| compound | space group | case | functional | result | observed |
|---|---|---|---|---|---|
| FePt2Ni5 | P4/mmm | +1.5% biaxial strain in the (001) plane, other dimensions held | DFT-LDA | D(E) averaged from about 0.2 eV below to about 0.2 eV above E_F 1.350 states/eV per atom; spin polarisation of the electronic states near the Fermi level -55.90 %; maximum local spin moment 2.928 Bohr magnetons | - |
| PbBi2Se4 | - | two-dimensional structure, uniaxial strain ε_yy = +2%, y in-plane and ⊥ shortest lattice vector | WC | reciprocal of the direction-averaged inverse hole effective mass 0.841 m_0; elastic strain energy 2.216 meV per atom; 2D uniaxial stress σ (positive in tension) 1.644 N/m | - |
| CdHgBe2S4 | P3m1, #156 | -1.5% uniaxial strain parallel to [0001] | PET-OMat-S (machine-learned potential) | elastic strain energy 1.835 meV per atom; uniaxial stress σ (positive in tension) -1.894 GPa | - |
| CoPt2Ni | R-3m | - | PET-OMat-S (machine-learned potential) | atomic volume 14 Å3/atom | - |
| MnP-type PtGe | Pnma | +1% uniaxial strain along [010] | DFT (PBEsol) | D(E) averaged from about 0.2 eV below to about 0.2 eV above E_F 0.256 states/eV per atom; elastic strain energy 0.606 meV per atom; uniaxial stress σ (positive in tension) 1.008 GPa | - |
| cubic perovskite SrRuO3 | - | - | DFT (PBEsol) | a-axis lattice constant 3.912 Å; density 6.564 g/cm^3; average distance from each atom to its closest neighbor 2.118 Å | SrRuO3 (orthorhombic, Pnma): density 6.484 g/cm³ |
| B3NP2 | Imm2, #44 | - | GFN1-xTB (tight binding) | lowest zone-center optical phonon frequency (negative if imaginary) 265.9 cm-1 | - |
| TiTa2MoCo8 | P3m1, #156 | - | DFT (PBEsol) | net magnetic moment μ 0.3 μB/atom | - |
| Pb3Ge5 | P3m1, #156 | - | DFT (PBE) | atomic volume 30 Å3/atom | - |
| Pt4Zn3Ga3 | P2/m, #10 | ε_biax = +2.4% in the (001) plane, all other strains zero | DFT (PBE) | average distance from each atom to its closest neighbor 2.581 Å; d_min(Pt–first shell) 2.542 Å; longest Pt bond length in the first coordination shell 3.100 Å | - |
| KLaZr2O6 | P4/mmm | - | HSE06@PBE | computed direct band gap 5.138 eV | - |
| fluorite ZrO2 | - | - | HSE06@PBE | computed direct band gap 5.612 eV | ZrO2 (monoclinic, P21/c): smallest direct gap 5.3 eV (electron energy loss spectroscopy) |
| MnCo4Ni3 | P-4m2, #115 | - | PET-OMat-S (machine-learned potential) | formation energy per atom 0.0 eV per atom | - |
| ZrTi3O8 | P-4m2 | -3.6% biaxial strain in the (110) plane | GW (G₀W₀@PBEsol) | computed direct band gap 3.754 eV | - |
| HfSe2 | - | two-dimensional structure, isotropic in-plane strain of +2% | DFT (PBE) | computed bandgap 0.9 eV | - |
| ZnSiN2 | P3m1, #156 | external pressure of 1.5 GPa | DFT-LDA | computed bandgap 1.1 eV | - |